Compound  Symmetry  System  Functional  Remark  Result  experimental value
CuTiGe  I4/mmm  Bi substituting for Ge, 1 in 18  MACE-MPA-0 (machine-learned potential)  -  energy of substitution 1.88 eV  -
Hf2NbGe2  P4/mbm  -  mBEEF  -  heat of formation -0.72 eV/atom  -
Ru4Ir4Co  #139  -  vdW-DF2  doubtful: it includes the strain energy of another functional's geometry  heat of formation 0.17 eV/atom  -
L12 MnNi3  -  -  GGA-PBEsol  -  atomic volume 10.8 Å³ per atom  volume 11.60 Å³/atom (diffraction)
stannite Ag2ZnSnS4  -  Y-on-Ag substitution, 1 out of 8  GGA-PBEsol  -  calculated HOMO-LUMO energy gap ΔEHL 0.000 eV  -
SnGe5  #11  (010) face, 8.2 Å thick hydrogen-passivated film  rev-vdW-DF2  -  VBM depth below vacuum 4.61 eV  -
HgP2  #194  (11-20) face, thickness t = 4.9 Å  GGA-PBEsol  -  ⟨dNN⟩ 2.493 angstrom; film thickness (nucleus to nucleus) 3.194 angstrom; minimum nearest-neighbour distance 2.177 angstrom  -
Tl6SBr4  #128  Cd-on-Tl substitution (site 1 of 2), 1 out of 24  MS1  -  total spin magnetic moment of the cell 0.996 μB; largest local magnetic moment (spin contribution) 0.243 μB  -
ScZrSe  #129  -  r²SCAN  -  heat of formation -1.17 eV/atom  -
Ti4O  #47  neutral O vacancy defect (site 1 of 3), 30-atom host supercell, Ti-rich regime  r²SCAN  -  energy of formation 0.00 eV  -
TaS2  #166  In-on-Ta substitution, 1 out of 8  rVV10  -  density of states N(E) averaged over approximately EF ± 0.4 eV 0.443 states/eV per atom  -
Si3C2Ge  #115  neutral F interstitial defect, 48 atoms/cell  r²SCAN  doubtful: the cell, or its vacuum, may be too small for this result  displacement d_max of the most displaced host atom 1.589 angstrom  -
LaScNi2Sn2  C2/m  neutral Sc vacancy, 24-atom cell  r²SCAN  -  density of states N(E) averaged over approximately EF ± 0.4 eV 0.668 states/eV per atom  -
MgScGa  #189  -  DFT-LDA  doubtful: it includes the strain energy of another functional's geometry  heat of formation -0.44 eV/atom  -
Pt6Ir4AlCo  #38  -  GGA-PBEsol  not the ground state  atomic volume 14.2 Å³ per atom  -
Ti2W2N3  I4/mmm  C substituting for N (next to 4 Ti and 2 W), 1 in 15  HSE  -  density of states N(E) averaged over approximately EF ± 0.4 eV 0.275 states/eV per atom  -
CrRu3  #194  -  r²SCAN  -  atomic volume 13.1 Å³ per atom  -
TiPt2S5Se  P3m1  P substituting for Se, 1 in 4  mBEEF  doubtful: it includes the strain energy of another functional's geometry  energy of substitution 2.19 eV  -
CaSnO3  #148  (10-11) face, thickness t = 13.6 Å  DFT-LDA  -  calculated VBM–CBM gap 2.13 eV  bulk CaSnO3 (R-3): band gap 4.4 eV (powder, optical absorption)
Tl2ZrSe3  #11  neutral Ar interstitial defect, 24-site supercell, all Δμ = 0 relative to the elemental phases  OFR2  doubtful: it includes the strain energy of another functional's geometry  energy of formation 1.54 eV  -
TiNb2Ru3  #164  (10-10) face, thickness t = 11.4 Å  PET-OMAD-S (machine-learned potential)  -  surface energy γ 2.29 J m-2  -
TiRu4Al3  #139  Pt-on-Ru substitution, 1 out of 16  optB88-vdW  doubtful: it includes the strain energy of another functional's geometry  energy of substitution -1.27 eV  -
Ta5Ga3  I4/mcm  (100) surface, 10.2 Å film  r²SCAN  -  vacuum work function 4.46 eV  -
Sc2Si3  #43  Lu-on-Sc substitution, 1 out of 12  GGA-PBEsol  -  density of states N(E) averaged over approximately EF ± 0.4 eV 0.383 states/eV per atom  -
HfSSe  C2/m  sheet, 2 layers  rVV10  -  electron affinity (EA) 5.26 eV  -
Zr10Si7  #162  neutral C interstitial defect, 34 atoms/cell  BEEF-vdW  -  density of states N(E) averaged over approximately EF ± 0.4 eV 0.612 states/eV per atom  -
RbKMgH4  #107  (100) face, thickness t = 10.1 Å  sX-LDA  -  calculated VBM–CBM gap 2.92 eV  -
CsTl4I5  Immm  -  PET-OMat-S (machine-learned potential)  -  lowest q = 0 optical phonon frequency ν_opt (minus sign if imaginary) 13.89 1/cm  -
smirnite (Bi2TeO5)  -  Zr-on-Bi substitution (3-fold site), 1 out of 8  r²SCAN+D3(BJ)  -  calculated largest gap near EF 2.401 eV; calculated HOMO-LUMO energy gap ΔEHL 0.000 eV  undoped Bi2TeO5 (Aem2): band gap 3.21 eV
BiSb2Te4  #166  nanosheet, 1-layer slab  r²SCAN  doubtful: it includes the strain energy of another functional's geometry  heat of formation -0.07 eV/atom  -
Be4CdZn3Te8  #156  neutral Be vacancy defect (site 2 of 4), 48 atoms/cell  r²SCAN+rVV10  doubtful: the moment doesn't fit the electron count, so bands are partly filled on this k-mesh  total spin magnetic moment of the cell 1.128 μB; largest local magnetic moment (spin contribution) 0.145 μB  -
Ca2Mg3Pd  R-3m  -  HSE  doubtful: it includes the strain energy of another functional's geometry  heat of formation -0.32 eV/atom  -